Compound; Symmetry; System; Theory; Remark; Result; observed
ordered Zn0.2Hg0.8Se0.4Te0.6; I-4m2; -; r2SCAN+rVV10; -; mean atomic volume 31 Å³/atom; -
barium antimonate (BaSb2O6); P4/mmm; +2% biaxial strain in the (001) plane, other dimensions held; PET-OMAD-S (machine-learned potential); without LO-TO splitting; highest optical phonon frequency at Γ 815 cm^-1; -
Be4 Na1 Sb3; R-3m; -; DFT-PBEsol; -; lowest optical-branch frequency at the BZ center (negative for an imaginary mode) -41.30 cm^-1; -
ordered Cd0.5Hg0.5PbS1.5Se0.5; Pm; -; DFT-HSE06; -; "density 6.046 g/cc; nearest-neighbor distance averaged over all atoms 2.602 Å; lattice parameter a 6.488 Å; b 4.241 Å; c 9.010 Å; conventional-cell β 90.45 °"; -
Hf1 N4 Ta1 Zr2; P2/m; -; DFT-r2SCAN; -; enthalpy of formation -1.7 eV/atom; -
Hf1 S2 Se2 Sn1; P3m1; on the lattice of SnPtS2Se2; HISS; -; computed lowest direct band-gap energy E_dir 2.208 eV; -
Ge1 Hf1 O8 Zr2; I-42m; -; vdW-DF3-opt2; -; mean atomic volume 11 Å³/atom; -
ordered ZrTe0.25Se0.75; I4mm; -; HSE06+D3(BJ); -; computed bandgap 0.0 eV; -
As1 S2 Sc3; Immm; -; DFT-PBEsol; without LO-TO splitting; highest optical phonon frequency at Γ 315 cm^-1; -
Cs1 Ir3 Rb2 S6; Cm; -; DFT-HSE06; -; "shortest center-to-vertex distance in the Ir coordination polyhedron 2.388 Å; maximum first-shell bond length around iridium 2.422 Å"; -
C1 F1 O3 Rb2 Tl1; P2_1/m; -; DFT-HSE06; -; enthalpy of formation -1.8 eV/atom; -
ordered GeS0.125Se0.375Te0.5; R-3m; -; DFT-PBEsol; -; bulk modulus K 61 GPa; -
Al1 K1 O4 Sn1; I-4; -; SOGGA11; -; lowest optical-branch frequency at the BZ center (negative for an imaginary mode) 86.26 cm^-1; -
ordered Sn0.25Ge0.75Se0.25Te0.75; Pm; -1% biaxial strain in the (001) plane; rVV10; -; "E(ε) − E(0) 1.276 meV/atom; average in-plane stress (σ_xx + σ_yy)/2 (tensile > 0) -0.692 GPa"; -
ordered Mg0.2Hg0.8S0.2Te0.8; Imm2; -3% uniaxial strain along [001], other dimensions held; DFT-PBEsol; without LO-TO splitting; highest optical phonon frequency at Γ 341 cm^-1; -
Nb2MoPt; Fm-3m; -; DFT-HSE06; -; "elastic stiffness coefficient c44 96.13 GPa; Poisson's ratio (Voigt–Reuss–Hill average) 0.374"; -
ZnTiO3; P-1; -; DFT-r2SCAN; -; "lattice parameter a 5.459 Å; b 5.493 Å; c 5.725 Å; density 3.795 g/cc; nearest-neighbor distance averaged over all atoms 1.846 Å; shortest center-to-vertex distance in the O coordination polyhedron 1.762 Å"; ZnTiO3 (R-3): density = 5.12 g/cm³ (298 K)
Br4 Pb1 Zn1; P2/m; -; rVV10; -; Γ-point frequency of the computational cell's topmost phonon branch 155.0 cm^-1; -
Ge2 Ta2 W1 Zr1; I4mm; -; DFT-r2SCAN; -; "density 12.35 g/cc; nearest-neighbor distance averaged over all atoms 2.692 Å; lattice parameter a 3.845 Å; c 14.23 Å; mean distance between the tungsten site and the 5 closest atoms 2.745 Å"; -
Al2In; C2/m; -; DFT-r2SCAN; doubtful; ⟨v_F⟩ 14.08 10⁵ m/s; -
TiWNiAl; F-43m; -; optB88-vdW; -; lowest optical-branch frequency at the BZ center (negative for an imaginary mode) 153.6 cm^-1; -
B1 C1 Co4 Sc2 Si2; Amm2; -; DFT-HSE06; -; mean atomic volume 11 Å³/atom; -
CaSr2As2; P-3m1; -; GW (G0W0@r2SCAN); -; computed lowest direct band-gap energy E_dir 1.473 eV; -
Cs2 Pb2 Se4 Sr1; C2/m; -1.5% biaxial strain in the (001) plane; DD-RSH-CAM; -; computed bandgap 2.1 eV; -
ordered CdS0.25Se0.25Te0.5; R3m; -1% biaxial strain in the (0001) plane; Stillinger-Weber (force field); without LO-TO splitting; highest optical phonon frequency at Γ 348 cm^-1; -
Ag2 Ca1 S3 Se1 Si1; P1; -; DFT-PBEsol; doubtful; "mean electronic dielectric constant ε_∞ 7.609; n_avg (long-wavelength limit, mean over directions) 2.759"; -
gold(III) oxide (Au2O3); Fdd2; -; PET-OMAD-S (machine-learned potential); -; mean atomic volume 13 Å³/atom; volume = 12.95 Å³/atom (diffraction)
La4 Pd3 Pt3 Sr2; I4/mmm; -; DFT-PBEsol; -; "elastic stiffness coefficient c33 111.0 GPa; elastic stiffness coefficient c44 16.87 GPa; Poisson's ratio (Voigt–Reuss–Hill average) 0.353; aggregate compressional wave velocity V_P 3.254 km/s; shear sound speed (polycrystalline) 1.549 km/s; Debye temperature Θ_D from the average sound velocity 180.0 K"; -
Pb3Sn2SeTe4; I4mm; -; DFT-PBEsol; doubtful: the gap is so narrow that the bands may be crossed or inverted; computed bandgap 0.1 eV; -
Mo1 N4 Zr3; Pmm2; -; vdW-DF-C09; -; electronic DOS in a window of about ±0.2 eV centered on the Fermi energy 0.431 states/eV per atom; -
ordered In0.25Ga0.5Al0.25P; P-42m; -; r2SCAN+D4; -; "mean electronic dielectric constant ε_∞ 8.922; n_avg (long-wavelength limit, mean over directions) 2.987"; -
WMo2; P-1; -1.5% biaxial strain in the (010) plane; DFT (LDA); -; electronic DOS in a window of about ±0.2 eV centered on the Fermi energy 0.584 states/eV per atom; -